[r2SCAN meta-GGA] NiCoLaSi2 (I-4m2, #119): magnetic moment = 0.31 μB per atom
[r2SCAN+U] LiAgCrF6 (C2): max. atomic moment = 2.19 Bohr magnetons, Fermi-level spin polarization magnitude = 100 %, energy advantage of parallel spin alignment over the best alternative arrangement = 29.6 meV per magnetic atom
[r2SCAN+U] Ba2Co2O5 (C2/c): E_AFM − EFM at the same geometry = -238.8 meV per magnetic atom, Δ(E_↑↓ − E_↑↑) per 1% increase in cell volume = 5.73 meV per magnetic atom, volume expansion with ferromagnetically aligned spins relative to antiferromagnetically aligned spins = 1.51 %, ratio of local moment magnitudes in the ferromagnetic state to those in the antiferromagnetic state = 1.04
[r2SCAN meta-GGA] Mn3SbTe2 (P63/mmc): ΔEf = -0.39 eV atom⁻¹
[HSEsol] vacancy-ordered double perovskite PdRb2Cl6: calculated smallest direct gap = 2.51 eV, density ρ = 3.37 g/cm^3, energy above the convex hull of competing phases = -55 meV atom⁻¹
[r2SCAN+U] Al3CrO5(OH)2 (Cc): ΔEf = -2.64 eV atom⁻¹
[r2SCAN meta-GGA] CrFeO3 (Pnma, #62): calculated smallest direct gap = 1.53 eV; vs lab value: CrFeO3 (alloy, R-3c): band gap 1.67 eV (diffuse reflectance at room temperature)
[r2SCAN meta-GGA] AgCd (Immm): mean atomic volume = 19.4 Å^3/atom; vs lab value: AgCd (Pm-3m): volume 18.46 Å³/atom (diffraction)
[r2SCAN meta-GGA] Ga2Be2Te4Se (C2, #5): mean atomic volume = 26.2 Å^3/atom
[r2SCAN+rVV10] Os2Eu2I (P63/mmc, #194) (remark: the magnetic order is undecided): max. atomic moment = 6.80 Bohr magnetons, magnetisation μ0M = 1.18 T, Fermi-level spin polarization magnitude = 27 %, energy advantage of parallel spin alignment over the best alternative arrangement = 3 meV per magnetic atom
[r2SCAN meta-GGA] NaScCl3 (Fddd): largest altermagnetic band splitting = 0.28 eV, average altermagnetic spin splitting = 0.072 eV, energy by which the lowest altermagnetic ordering is favored over its best non-AM competitor = 1.4 meV per magnetic atom
[HSE06 hybrid DFT] melanothallite (Cu2OCl2): calculated electronic band gap = 3.18 eV
[r2SCAN meta-GGA] Ce2Ru5B4 (Fmmm), no spin: mean atomic volume = 13.8 Å^3/atom
[r2SCAN meta-GGA] LiSmO2 (P21/c): mean atomic volume = 11.8 Å^3/atom
[DFT (PBE)] LuRb2F5 (Cmcm, #63), treated as non-magnetic: ΔEf = -3.41 eV atom⁻¹
[r2SCAN meta-GGA] Ta4N5 (I4/m, #87): calculated electronic band gap = 0.00 eV
[r2SCAN meta-GGA] Sr2HgF6 (Immm): calculated electronic band gap = 3.65 eV
[r2SCAN+U] CrLiBO3 (P-1, #2): ΔEf = -2.31 eV atom⁻¹
[r2SCAN meta-GGA] CeFeRh6 (P4/mmm): mean atomic volume = 15.0 Å^3/atom
[PBEsol+DMFT at 600 K] LaAc3Fe4O12 (Im-3), double counting: following, kelvin: 600: magnetic-ion contribution to the states at the poorer edge of the DMFT gap (0 if there is no gap or a wide band sets it) = 45 %
[r2SCAN meta-GGA] CuNa3Te2 (Ibam, #72): ΔEf = -0.75 eV atom⁻¹
[HSE06 hybrid DFT] BeSr3SiP4 (C2, #5): calculated electronic band gap = 1.77 eV
[r2SCAN meta-GGA] GaCo2Fe3 (P-3m1, #164): density ρ = 8.47 g/cm^3, energy above the convex hull of competing phases = 31 meV atom⁻¹, cohesive energy of the solid = 4.55 eV atom⁻¹, density of states at the Fermi energy = 0.49 per eV per atom
[r2SCAN+U] CoFe4AlO8 (C2/m): density ρ = 4.96 g/cm^3, energy above the convex hull of competing phases = 37 meV atom⁻¹